WC run on V2RhPt3 (Pmm2), (110) surface, 6.6 Å film finished: density of states within about 0.2 eV of the Fermi level = 1.065 states/eV per atom
MS-B86bl run on In3GaAs4 (Pm-3m) finished: density of states within about 0.4 eV of the Fermi level = 0.504 states/eV per atom
HSE06 run on trigonal TlCsTe (P3m1, #156) finished: energy of formation = -0.74 eV/atom
PBEsol run on Rh2NiAl (Fm-3m) finished: lattice constant a = 5.881 Å
PBEsol run on monoclinic LaAcCs₂S₄ (P2/m, #10), neutral Cs-site vacancy (site 1 of 2), supercell of 32 atoms (remark: doubtful: the moment doesn't fit the electron count, so bands are partly filled on this k-mesh) finished: net spin moment of the cell = 0.737 μB, largest spin moment on one atom = 0.055 μB
HSE06 run on tetragonal FeTa₅(1 1 0) (P4/mmm, #123), thickness t = 4.5 Å (remark: doubtful) finished: work function = 4.65 eV
HSE06 run on rhombohedral InSc₅Y₂N₈ (R3m, #160), S-for-N substitution (site 3 of 8), 1 of 24 replaced finished: calculated widest gap near the Fermi level = 1.050 eV, calculated gap between filled and empty levels = 0.000 eV
r²SCAN run on W3Mo3RuIr (R3), neutral Ru-on-Ir antisite, 32-atom cell, from the pure elements finished: defect formation energy = 0.54 eV
N12 run on tetragonal AlFe₂Mn (I4/mmm, #139), Cd-for-Mn substitution, 1 of 8 replaced (remark: doubtful: the moment doesn't fit the electron count, so bands are partly filled on this k-mesh) finished: net spin moment of the cell = 2.358 μB, largest spin moment on one atom = 2.075 μB
r²SCAN+D3(BJ) run on trigonal VMo₃Se₇Te (P3m1, #156) finished: lattice constant a = 3.337 Å, lattice constant c = 26.11 Å
r²SCAN run on orthorhombic FeLaSi₂(1 0 0) (Cmcm, #63), thickness t = 4.1 Å finished: density of states within about 0.2 eV of the Fermi level = 0.823 states/eV per atom
HISS run on BiGaO3 (Pmc21) finished: calculated band gap = 4.20 eV
PBEsol run on trigonal Ti₂HfCr₃N₆ (P3m1, #156), neutral Ti-site vacancy (site 2 of 2), 48-atom supercell, elemental reference states finished: defect formation energy = 3.76 eV
r²SCAN+SOC run on monoclinic Cu₂GeTe₃ (Cm, #8), Pd-for-Cu substitution, 1 of 10 replaced (remark: doubtful: it includes the strain energy of another functional's geometry) finished: substitution energy = 0.07 eV
MACE-MPA-0 (machine-learned potential) run on tetragonal Mo₅W₄Zr (P4/mmm, #123) finished: volume = 16.4 Å³/atom
MS-PBEl run on tetragonal Y₈Ca (I4/mmm, #139) finished: density of states within about 0.4 eV of the Fermi level = 1.690 states/eV per atom
PBEsol run on monoclinic Rh₇Cr₃ (C2/m, #12) (remark: not the ground state) finished: lowest optical phonon at the zone centre (negative if imaginary) = 112.5 cm⁻¹
PBEsol run on U2N2Te (I4/mmm) finished: volume = 18.1 Å³/atom; vs experiment: volume 19.80 Å³/atom (diffraction)
PBEsol run on tetragonal Co₂ZrP₂ (I4/mmm, #139) (remark: without LO-TO splitting) finished: top optical phonon = 486 cm-1
revM11 run on rhombohedral Cu₃K₂RbAs₂ (R3̄m, #166), Bi-for-As substitution, 1 of 8 replaced finished: calculated widest gap near the Fermi level = 6.316 eV, calculated gap between filled and empty levels = 6.316 eV
r²SCAN run on sulvanite (VCu₃S₄) finished: calculated band gap = 1.20 eV; vs experiment: band gap 1.55 eV (powder, optical spectroscopy)
HSE06 run on rhombohedral ZrPbO₃ (R3̄c, #167) finished: volume = 14.1 Å³/atom; vs experiment: ZrPbO3 (Pbam): volume 14.27 Å³/atom (100 K, diffraction)
HSE06 run on tetragonal Cu₂SrAsSb(1 0 0) (P4/nmm, #129), thickness t = 6.6 Å finished: work function = 4.18 eV
PBEsol run on ZrSeTe, neutral Te antisite on the Se site in a sheet, 48-atom supercell, elemental reference states finished: defect formation energy = 0.77 eV